Simulation summary

* C14H12Br4 (No. 2): r2SCAN+D3(BJ) average volume per atom 12 Å³ per atom; vs measured: volume 12.28 Å³/atom (100 K, diffraction)